Computed values

1. MnPtF6 in No. 148, under uniaxial strain of +1% in the [11-20] direction: PET-OMat-S (machine-learned potential) atomic volume 14.5 Å3/atom; vs measured: unstrained MnPtF6 (R-3): volume = 13.30 Å³/atom (diffraction)